{"formula": "stannite-type Cu2MnSnSe4", "xc": "r2SCAN meta-GGA", "average volume per atom [Å³ per atom]": 23.8}
{"formula": "GeSi5N8", "sg": "#82", "case": "+3% biaxial strain in the (001) plane, other dimensions held", "xc": "GFN1-xTB (tight binding)", "remark": "doubtful", "directionally averaged hole effective mass (harmonic mean) [m0]": 2.732}
{"formula": "NaI", "sg": "#225", "xc": "PW91", "electron effective mass [m0]": 0.29}
{"formula": "Sr2HfZrO6", "sg": "P4/mmm", "xc": "SevenNet-l3i5 (machine-learned potential)", "average volume per atom [Å³ per atom]": 14.5}
{"formula": "TiNbSi2", "sg": "Pmmm", "xc": "SCAN", "density of states within about 0.2 eV of the Fermi energy [states/eV per atom]": 0.514, "avg. Fermi velocity vF [10⁵ m/s]": 5.349}
{"formula": "TiSiO4", "sg": "#216", "xc": "WC", "remark": "doubtful", "directionally averaged hole effective mass (harmonic mean) [m0]": 1.597}
{"formula": "Ti2TaMoRu4", "sg": "#123", "xc": "PET-OMat-S (machine-learned potential)", "lowest zone-center optical phonon frequency (negative if imaginary) [cm^-1]": 91.63}
{"formula": "GeSnSe4", "case": "free-standing 2D crystal, +0.8% biaxial strain in its plane", "xc": "r2SCAN meta-GGA", "electron affinity [eV]": 5.69}
{"formula": "SnSeS", "case": "free-standing 2D crystal, +3% biaxial strain in its plane", "xc": "HSE06@PBE", "calculated Eg [eV]": 1.72}
{"formula": "GeSi2N4", "sg": "Pm", "case": "-3% uniaxial strain along [001], other dimensions held", "xc": "GFN1-xTB (tight binding)", "directionally averaged hole effective mass (harmonic mean) [m0]": 1.997, "energy relative to the unstrained structure [meV atom⁻¹]": 9.024, "longitudinal stress in uniaxial tension (+) or compression (−) [GPa]": -8.208}
{"formula": "Li6MgF8", "sg": "Fm-3m", "case": "+2% biaxial strain in the (110) plane", "xc": "PET-MAD-S 1.6 (machine-learned potential)", "energy relative to the unstrained structure [meV atom⁻¹]": 2.955, "mean in-plane normal stress in the tension-positive convention [GPa]": 2.564}
{"formula": "PbTiBr6", "case": "sheet, +3.2% uniaxial strain along a shortest lattice vector", "xc": "GLLB-SC", "remark": "doubtful", "directionally averaged hole effective mass (harmonic mean) [m0]": 1.127}
{"formula": "Al2AsBi", "sg": "#156", "case": "on the lattice of Al2AsSb", "xc": "PBE0", "calculated Eg [eV]": 1.03}
{"formula": "zinc-blende SiGe", "sg": "F-43m", "xc": "r2SCAN meta-GGA", "ν (Hill average)": 0.204, "Vickers hardness HV from an empirical formula [GPa]": 9.542, "speed of sound (longitudinal, polycrystalline) [km s⁻¹]": 6.598, "transverse elastic wave velocity in the polycrystal [km s⁻¹]": 4.022, "Debye temperature derived from elastic moduli [K]": 476.3}
{"formula": "Ti3GeO8", "sg": "#6", "case": "+1% uniaxial strain along [010]", "xc": "PET-OMAD-S (machine-learned potential)", "energy relative to the unstrained structure [meV atom⁻¹]": 0.681, "longitudinal stress in uniaxial tension (+) or compression (−) [GPa]": 1.443}
{"formula": "zinc-blende CdS", "case": "-0.5% biaxial strain in the (001) plane", "xc": "DFT (PBE)", "energy relative to the unstrained structure [meV atom⁻¹]": 0.260, "mean in-plane normal stress in the tension-positive convention [GPa]": -0.237}
{"formula": "Ag", "sg": "Im-3m", "xc": "PET-OMat-S (machine-learned potential)", "average volume per atom [Å³ per atom]": 17.9, "experimental value": "Ag (Fm-3m): volume = 16.87 Å³/atom (diffraction)"}
{"formula": "4H-SiC", "sg": "P63mc", "case": "at 4 GPa", "xc": "r2SCAN meta-GGA", "calculated minimum direct band gap [eV]": 3.803, "experimental value": "SiC (3C, F-43m) at ambient pressure: smallest direct gap = 6.0 eV (298 K)"}
{"formula": "Pb6S3SeTe2", "sg": "C2/m", "xc": "HSE06 hybrid DFT", "calculated minimum direct band gap [eV]": 1.000}
{"formula": "hcp Co", "sg": "P63/mmc", "xc": "CHGNet 0.3.0 (machine-learned potential)", "C44 [GPa]": 17.27, "ν (Hill average)": 0.350, "speed of sound (longitudinal, polycrystalline) [km s⁻¹]": 4.031, "transverse elastic wave velocity in the polycrystal [km s⁻¹]": 1.936, "Debye temperature derived from elastic moduli [K]": 292.4, "experimental value": "C44 = 75.5 GPa (hcp, single crystal, 298 K), Poisson's ratio = 0.31 (hexagonal), longitudinal speed of sound = 5.73 km/s (polycrystal), transverse speed of sound = 3000 m/s, Debye temperature = 386 K (hcp, 298 K, calorimetric)"}
{"formula": "ZrSnSe2Te2", "case": "free-standing 2D crystal, +4.8% uniaxial strain along a shortest lattice vector, other dimensions held", "xc": "DFT (PBE)", "electron work function [eV]": 5.44}
{"formula": "ZrPdS4", "sg": "#10", "case": "+1.2% biaxial strain in the (100) plane", "xc": "rVV10", "calculated Eg [eV]": 0.00}
{"formula": "LuScSi2O7", "sg": "#5", "xc": "HSE06 hybrid DFT", "calculated minimum direct band gap [eV]": 6.657}
{"formula": "Cs2GeCl3I3", "sg": "#160", "xc": "PET-OMat-S (machine-learned potential)", "average volume per atom [Å³ per atom]": 41.4}